First-principles data

Compound, Space group, System, Theory, E_vac − EF [eV], measured
MoRu3, No. 194, "(0001) facet, slab thickness = 6.4 Å", DFT (PBEsol), 5.0, -
PdTaNbSe6, No. 8, "2D sheet, layer count 1", PBE+D3(BJ), 5.2, -
WMo2, No. 69, "(001) facet, slab thickness = 6.7 Å", DFT (PBEsol), 4.8, -
potassium tetrafluoropalladate(II), No. 139, "(001) facet, slab thickness = 6.4 Å", revPBE, 3.0, -
FeB-type hafnium monosilicide, -, "(100) facet, slab thickness = 6.8 Å", r2SCAN+rVV10, 2.9, -
VO2, -, "(100) film, about 9 Å thick, with Se for the outermost O", r2SCAN meta-GGA, 5.4, -
Heusler MnRh2Sn, -, "(110) facet, slab thickness = 6.6 Å", DFT (PBEsol), 4.6, -
W2MoSi6, No. 21, "(001) facet, slab thickness = 13.3 Å", DFT (PBEsol), 4.3, -
bcc iron, No. 229, "(110) facet, slab thickness = 11.8 Å", r2SCAN meta-GGA, 5.0, "work function = 5 eV (single crystal, (110) face)"
NbSi2C3, No. 156, "(11-20) facet, slab thickness = 7.9 Å", DFT-LDA, 4.3, -
NbGaC2, P-3m1, "(11-20) surface, 5.3 Å film", DFT (PBE), 4.5, -
body-centered cubic molybdenum, -, "(110) facet, slab thickness = 20.1 Å", DFT (PBE), 4.6, work function = 4.95 eV ((110) face)